Simulation summary

Na2ThBr6 [P-31m]; HSE06+D3(BJ); theoretical E_g 5.44 eV
Ti₂Se₃ [R3̄c], +1% biaxial strain in the (0001) plane; GFN1-xTB (tight binding); electronic density of states near the Fermi level (within about 0.2 eV) 4.019 states/eV per atom; E(ε) − E(0) 1.296 meV atom⁻¹; avg. in-plane stress (+ = tension) 1.046 GPa
ScAlN2 [P2/m]; HSE06; theoretical minimum direct band gap 1.913 eV
Mn₂FeAl₃ [P4/mmm]; SevenNet-0 (machine-learned potential); polycrystalline shear modulus in the Voigt-Reuss-Hill approximation 63.61 GPa; Hill-averaged Young's modulus 167.2 GPa; elastic tensor component C11 185.8 GPa; elastic tensor component C12 125.0 GPa; elastic tensor component C13 132.0 GPa; elastic tensor component C33 199.5 GPa
CaAgGaAl₂ [I4mm]; PET-OMat-S (machine-learned potential); lowest zone-center optical phonon frequency (negative if imaginary) 101.2 1/cm
cubic perovskite SrFeO₃ [Pm3̄m]; HSE06; electronic density of states near the Fermi level (within about 0.2 eV) 0.077 states/eV per atom; DOS spin polarization near E_F 100 %; maximum local spin moment 3.637 μ_B [lab value: ordered moment = 2.96 μB (for Fe, at 2 K, by neutron diffraction, on a single crystal)]
Zr₅VNb₆ [Imm2]; PBEsol; electronic density of states near the Fermi level (within about 0.4 eV) 1.493 states/eV per atom; mixing enthalpy with respect to Fd3̄m VNb and Fd3̄m ZrNb 11.2 meV atom⁻¹
YNi₂In₄ [I4/mmm]; r2SCAN+rVV10; heat of formation -0.11 eV/atom
Ti2W [I4/mmm], -1.5% biaxial strain in the (001) plane; SevenNet-0 (machine-learned potential); E(ε) − E(0) 4.117 meV atom⁻¹; avg. in-plane stress (+ = tension) -2.734 GPa
Zn₃Te₂O [Cmc2₁]; r2SCAN; average distance from Te to its 4 nearest neighbors 2.659 Å
Y₃IrAg₂ [P3̄m1]; PBEsol; product of resistivity and electron mean free path in the ab plane 11.71 10⁻¹⁶ Ω m²; (ρλ)_c 12.34 10⁻¹⁶ Ω m²; Poisson's ratio (Voigt–Reuss–Hill average) 0.338; longitudinal wave speed c_L in a polycrystal 4.063 km/s; speed of sound (shear waves, polycrystal) 2.008 km/s; Debye temperature from elastic constants 241.3 K
ZnTe, +1.5% shear strain between [110] and [001]; DD-r2SCANH; theoretical minimum direct band gap 2.340 eV [lab value: unstrained ZnTe (F-43m): band gap = 2.26 eV (bulk)]
Ag₂CdSiSe₂Te₂ [C2]; PBEsol+D3; orientationally averaged effective hole mass (harmonic average) 0.317 mₑ
V2Sn [I4/mmm]; HSE06; electronic density of states near the Fermi level (within about 0.2 eV) 0.440 states/eV per atom; average Fermi velocity 4.815 10⁵ m/s
ZnYPd2 [P4/mmm]; HSEsol; electronic density of states near the Fermi level (within about 0.2 eV) 0.234 states/eV per atom; average Fermi velocity 8.748 10⁵ m/s
Ba2Se2S [P-1]; rVV10 (remark: doubtful: it includes the strain energy of another functional's geometry); mixing enthalpy with respect to P1̄ Ba₂Se₃ and P1̄ Ba₂S₃ 28.71 meV atom⁻¹
LiBiCl₆ [P312]; r2SCAN; ρ 3.522 g/cc; ⟨d_NN⟩ 2.525 Å; a 6.275 Å; lattice parameter c 5.926 Å; ⟨d_NN⟩ (Cl site, 2-fold coordination) 2.573 Å
CaCrO₄ [I4₁/amd], at 5 GPa; PBEsol (remark: without LO-TO splitting); highest-frequency Γ mode without LO–TO splitting 969 1/cm
Ca₄TeSeF₄ [Cmmm], +3% biaxial strain in the (001) plane; HSE06; theoretical E_g 2.81 eV
LaHf₂Zn₃In₆ [C2/m]; rev-vdW-DF2; heat of formation -0.21 eV/atom
ordered CdS₀.₂Se₀.₆Te₀.₂ [I4mm]; PBEsol; heat of formation -0.42 eV/atom
ordered HgS₀.₂₅Te₀.₇₅ [Cm]; optB88-vdW; theoretical E_g 0.00 eV
V₂CN [Amm2]; HSE06; bulk modulus B_0 305 GPa
AgRhS₂ [R3̄m]; PBEsol+DMFT; largest persistent d-electron local moment in the paramagnet 0.000 μ_B; largest instantaneous d-shell magnetic moment 1.162 μ_B